DFT results

NaCl-type PZr
functional: linear response in r2SCAN
EPC constant λ calculated with r2SCAN: 0.75

GeMg3N (Pm-3m)
functional: linear response in r2SCAN
EPC constant λ calculated with r2SCAN: 0.58

LiPtBe2 (Fm-3m)
functional: linear response in r2SCAN
EPC constant λ calculated with r2SCAN: 0.63

Zr5NiSb3 (P63/mcm)
functional: linear response in r2SCAN
EPC constant λ calculated with r2SCAN: 0.47

rock-salt SnP (Fm-3m)
functional: linear response in r2SCAN
EPC constant λ calculated with r2SCAN: 0.56

ThRu2B2 (Fddd)
functional: linear response in r2SCAN
EPC constant λ calculated with r2SCAN: 0.35

Au2Pd (Immm)
functional: linear response in r2SCAN
EPC constant λ calculated with r2SCAN: 0.09

B2KNb2O2 (R-3m)
functional: linear response in r2SCAN
EPC constant λ calculated with r2SCAN: 0.34

C4Mo2ScZr (P-3m1)
functional: linear response in r2SCAN
EPC constant λ calculated with r2SCAN: 0.82

ordered PtHg0.5Cd0.5 (P4/mmm)
functional: linear response in r2SCAN
EPC constant λ calculated with r2SCAN: 0.18

S4Sc3Zr2 (P-3m1)
functional: linear response in r2SCAN
EPC constant λ calculated with r2SCAN: 0.67

RuZn (P4/nmm)
functional: linear response in r2SCAN
EPC constant λ calculated with r2SCAN: 0.39

La3NPb (Pm-3m)
functional: linear response in r2SCAN
EPC constant λ calculated with r2SCAN: 0.62

GeHfRh (P-62m)
functional: linear response in r2SCAN
EPC constant λ calculated with r2SCAN: 0.72
experimental value: electron–phonon coupling constant 0.49 (single crystal, by McMillan's formula, McMillan formula from measured Tc and Debye temperature)

CdP8Sn3 (R-3)
functional: linear response in r2SCAN
EPC constant λ calculated with r2SCAN: 0.32

La5AcIn2 (I4/mmm)
functional: linear response in r2SCAN
EPC constant λ calculated with r2SCAN: 2.69

CrB-type SiSr (Cmcm)
functional: linear response in r2SCAN
EPC constant λ calculated with r2SCAN: 0.18

BaNb2O6Ta2 (P4/mmm)
functional: linear response in r2SCAN
EPC constant λ calculated with r2SCAN: 0.23

NaPb4S5 (I4/m)
functional: linear response in r2SCAN
EPC constant λ calculated with r2SCAN: 0.59

NaSrPtH6 (F-43m)
functional: linear response in r2SCAN
EPC constant λ calculated with r2SCAN: 0.38

Au2CdLa2 (P4/mbm)
functional: linear response in r2SCAN
EPC constant λ calculated with r2SCAN: 0.60

Be2CoSi (I4/mmm)
functional: linear response in r2SCAN
EPC constant λ calculated with r2SCAN: 0.81

AuRhTh2 (P21/m)
functional: linear response in r2SCAN
EPC constant λ calculated with r2SCAN: 0.48

RbNb4O5F (P4/mmm)
functional: linear response in r2SCAN
EPC constant λ calculated with r2SCAN: 0.22

Hf2IrSi2 (P4/mbm)
functional: linear response in r2SCAN
EPC constant λ calculated with r2SCAN: 0.35

Cu3Tl2Ga10 (I4/mmm)
functional: linear response in r2SCAN
EPC constant λ calculated with r2SCAN: 0.73

Zr2Nb2MoAl (Ama2)
functional: linear response in r2SCAN
EPC constant λ calculated with r2SCAN: 1.03

Li4Be2GeSi (P-6m2)
functional: linear response in r2SCAN
EPC constant λ calculated with r2SCAN: 0.24

LaPt3Si (P4mm)
functional: linear response in r2SCAN
EPC constant λ calculated with r2SCAN: 0.57

Li3Al (I4/mmm)
functional: linear response in r2SCAN
EPC constant λ calculated with r2SCAN: 0.53

CuLiSb (F-43m)
functional: linear response in r2SCAN
EPC constant λ calculated with r2SCAN: 0.34

C2PbSc6Tl (Fm-3m)
functional: linear response in r2SCAN
EPC constant λ calculated with r2SCAN: 0.13